According to r2SCAN meta-GGA, a Hg-on-Al substitution (Hg_{Al}) (next to 10 Al) in triclinic LaMnAl11 in P-1 (1 in 22) has an a-axis lattice constant of 5.251 Å, a lattice parameter b of 6.892 Å, a c-axis lattice parameter of 7.108 Å, an average distance from the dopant site to its 10 nearest neighbors of 2.838 Å and a relative change in mean atomic volume of 1.436 %.

According to DFT (PBEsol), an Al-on-Co substitution (Al_{Co}) in tetragonal Cr2Co in I4/mmm (1 in 9) has an a-axis lattice constant of 2.409 Å, a c-axis lattice parameter of 11.26 Å, an average distance from the dopant site to its 12 nearest neighbors of 2.500 Å and a relative change in mean atomic volume of 1.298 %.

At the r2SCAN meta-GGA level, tetragonal La2Ag3Zn4In in P-4m2 shows an a-axis lattice constant of 4.392 Å and a c-axis lattice parameter of 11.10 Å.

According to r2SCAN meta-GGA, monoclinic KHgS in C2/m has an a-axis lattice constant of 11.04 Å, a lattice parameter b of 4.276 Å, a c-axis lattice parameter of 7.317 Å, a density of 5.313 g/cm^3, a ⟨d_NN⟩ of 2.848 Å and a cell angle beta (conventional cell) of 100.6 °.

At the HSE06 hybrid DFT level, Mg2CoH5 in P4/nmm shows an a-axis lattice constant of 4.398 Å and a c-axis lattice parameter of 6.509 Å. Experiment gives Mg2CoH5 (P4/nmm) a = 4.463, c = 6.593 Å (Mg2CoH5 type).

According to r2SCAN meta-GGA, trigonal Zr2N in P-3m1 has an a-axis lattice constant of 3.288 Å and a c-axis lattice parameter of 5.259 Å.

At the DFT (PBEsol) level, Sr2Ni4Ga3Sn in C222 shows an a-axis lattice constant of 6.039 Å, a lattice parameter b of 6.077 Å and a c-axis lattice parameter of 9.775 Å.

At the DFT (PBEsol) level, rhombohedral Fe4GaGe3 in R3 shows an a-axis lattice constant of 6.484 Å and a c-axis lattice parameter of 8.065 Å.

According to r2SCAN meta-GGA, an In-on-Ge substitution (In_{Ge}) in orthorhombic perovskite zinc metagermanate (1 in 8) has an a-axis lattice constant of 5.124 Å, a lattice parameter b of 7.421 Å, a c-axis lattice parameter of 5.032 Å, an average distance from the dopant site to its 6 nearest neighbors of 2.105 Å and a relative change in mean atomic volume of 3.279 %.

At the r2SCAN meta-GGA level, Au substituting for Cu in Pt7Cu2 in P-31m (1 in 6) shows an a-axis lattice constant of 4.754 Å, a c-axis lattice parameter of 6.791 Å, an average distance from the dopant site to its 12 nearest neighbors of 2.770 Å and a relative change in mean atomic volume of 1.343 %.

According to r2SCAN meta-GGA, rhombohedral NiCu2Al2 in R3m has an a-axis lattice constant of 2.684 Å and a c-axis lattice parameter of 30.23 Å.

According to r2SCAN meta-GGA, a Bi-on-P substitution (Bi_{P}) (site 1 of 3) in α-trizinc diphosphide in P42/nmc (1 in 16) has an a-axis lattice constant of 8.096 Å, a c-axis lattice parameter of 11.42 Å, an average distance from the dopant site to its 4 nearest neighbors of 2.628 Å and a relative change in mean atomic volume of 2.377 %.

At the r2SCAN meta-GGA level, tetragonal GeSi7 in I-42m shows an a-axis lattice constant of 5.469 Å and a c-axis lattice parameter of 10.91 Å.

At the HSE06 hybrid DFT level, orthorhombic CaY2Se4 in Imma shows an a-axis lattice constant of 8.288 Å, a lattice parameter b of 8.341 Å, a c-axis lattice parameter of 11.49 Å, a density of 4.465 g/cm^3, a ⟨d_NN⟩ of 2.859 Å and a minimum distance between any two atoms of 2.829 Å. In the lab, CaY2Se4 (Yb3Se4 type) shows a density of 4.47 g/cm³ (X-ray).

According to r2SCAN meta-GGA, tetragonal CrFePt6 in P4/mmm has an a-axis lattice constant of 3.895 Å and a c-axis lattice parameter of 7.801 Å.

According to r2SCAN+D3(BJ), Sb4SeTe5 in R3m has an a-axis lattice constant of 4.236 Å and a c-axis lattice parameter of 61.18 Å.

At the r2SCAN meta-GGA level, alpha-germanium(II) telluride in R3m shows an a-axis lattice constant of 4.187 Å and a c-axis lattice parameter of 11.07 Å. Measurements on it find a = 4.173, c = 10.691 Å (300 K, diffraction).

At the r2SCAN meta-GGA level, monoclinic BaScCuTe3 in P21/m shows an a-axis lattice constant of 9.142 Å, a lattice parameter b of 4.325 Å and a c-axis lattice parameter of 9.762 Å.

At the r2SCAN meta-GGA level, a Sb-on-Si substitution (Sb_{Si}) (site 1 of 3) in monoclinic Sn2Si3Ge5 in Cm (1 in 9) shows an a-axis lattice constant of 13.57 Å, a lattice parameter b of 4.156 Å, a c-axis lattice parameter of 10.03 Å, an average distance from the dopant site to its 4 nearest neighbors of 2.663 Å and a relative change in mean atomic volume of 2.649 %.

According to r2SCAN+rVV10, an As-on-S substitution (As_{S}) (site 3 of 3) in trigonal ZrPtS3Te in P3m1 (8.33% As) has an a-axis lattice constant of 3.721 Å, a c-axis lattice parameter of 11.48 Å, an average distance from the dopant site to its 3 nearest neighbors of 2.504 Å and a relative change in mean atomic volume of -0.159 %.

At the r2SCAN meta-GGA level, a Cu-on-Zn substitution (Cu_{Zn}) (4-fold site) in hexagonal LaZn3N3 in P63/mmc (1 in 18) shows an a-axis lattice constant of 3.489 Å, a c-axis lattice parameter of 17.62 Å, an average distance from the dopant site to its 4 nearest neighbors of 2.166 Å and a relative change in mean atomic volume of -0.568 %.

According to r2SCAN meta-GGA, tetragonal Pd2Ni in I4/mmm has an a-axis lattice constant of 2.745 Å, a c-axis lattice parameter of 10.85 Å, a density of 11.03 g/cm^3, a ⟨d_NN⟩ of 2.576 Å and a minimum distance between any two atoms of 2.576 Å.

At the r2SCAN meta-GGA level, a Zn-on-Al substitution (Zn_{Al}) (site 5 of 5) in monoclinic In2GaAl5As8 in Pm (1 in 10) shows an a-axis lattice constant of 7.047 Å, a lattice parameter b of 4.086 Å, a c-axis lattice parameter of 13.59 Å, an average distance from the dopant site to its 4 nearest neighbors of 2.445 Å and a relative change in mean atomic volume of -0.181 %.

According to DFT (PBEsol), orthorhombic FeCoB2 in Amm2 (under +2% of biaxial strain in the (100) plane (on the ordered crystal's own axes)) has an a-axis lattice constant of 2.937 Å, a lattice parameter b of 2.887 Å and a c-axis lattice parameter of 7.401 Å.